DFT results

zirconia (100) (space group Pca21), 7.9 Å film; DFT (PBE); theoretical band gap 3.43 eV [experimental value: bulk ZrO2 (phase not stated): band gap = 5.8 eV (indirect)]
LiAuO (100) (space group I4/mmm), 4.6 Å film; HSE06+D3(BJ)-ATM; theoretical band gap 0.00 eV
black orthorhombic cesium lead iodide; HSEsol; theoretical band gap 3.17 eV
ordered WS0.5Se1.5 (space group P2/m), 2D sheet, 2 layers; PBE0@PBE; theoretical band gap 2.33 eV
cobalt(III) bromide (space group P63/mcm); DFT (PBE); theoretical band gap 0.71 eV
PbSnO2 (space group Pmm2), 2D sheet, 2 layers; r²SCAN+rVV10; theoretical band gap 1.42 eV
ordered Ge0.5Si0.5O2 (space group C2221); DFT (PBE); theoretical band gap 4.43 eV
2H-ScCuO2 (11-20) (space group P63/mmc), 6.4 Å film; DFT (PBE); theoretical band gap 2.21 eV [experimental value: bulk ScCuO2 (phase not stated): optical gap = 3.3 eV]
L12 Pd3Sn (111) (space group Pm-3m), 13.8 Å film; HSE06 hybrid DFT; theoretical band gap 0.00 eV
AuCu3-type ScPd3 (111), 9.1 Å film; WC; theoretical band gap 0.00 eV
Hg3S2Te (11-20) (space group P3m1), 4.4 Å film; DFT (PBEsol); theoretical band gap 1.40 eV
W2Te3S (space group Cm), sheet, 1 layer; HSE06@PBE; theoretical band gap 1.50 eV
Ruddlesden-Popper Sr2ZrO4 (space group I4/mmm); mBJ; theoretical band gap 4.15 eV
Ca6SiCO2 (space group Fm-3m); MS2; theoretical band gap 0.33 eV
greenockite (cadmium sulfide), (11-20) slab, 4.1 Å film; HSE06@PBE; theoretical band gap 3.29 eV [experimental value: bulk CdS (P63mc): band gap = 2.58 eV (at 1.3 K)]
ordered GaTe0.5Se0.25S0.25, 2D sheet; HSE06 hybrid DFT; theoretical band gap 1.82 eV